GGA-PBEsol predicts that TlBiSe2 (space group R-3m, rhombohedral) has a volumetric mass density of 8.240 g/cm³, a mean nearest-neighbor separation of 3.011 Å, a lattice parameter a of 4.240 Å, a c-axis length of 22.18 Å and a mean bond length between the Se site and its 6 nearest neighbours of 3.072 Å. Experiment gives TlBiSe2 (R-3m) a = 4.25 Å (X-ray diffraction).

GGA-PBE gives HfGeSi (space group Fdd2, orthorhombic) a ΔHf of -0.45 eV atom⁻¹.

AM05 gives wurtzite AlSb (space group P63mc, hexagonal) ((11-20) plane strained biaxially by +0.5%) an average volume per atom of 29.9 Å3/atom. Measurements on unstrained AlSb (F-43m) find a volume of 28.86 Å³/atom (diffraction).

MACE-MPA-0 (machine-learned potential) predicts that HfSiO4 (space group P21) (-1% biaxial strain in the (001) plane) has an average volume per atom of 20.1 Å3/atom. Experimentally, unstrained HfSiO4 (I41/amd) has a volume of 10.73 Å³/atom (diffraction).